Crystal  Space group  Functional  Volume [Å³ per atom]  measured
MoIr intermetallic  P6̄m2, hexagonal  DFT-PBE  15.0  MoIr (Pmma): volume 14.64 Å³/atom (diffraction)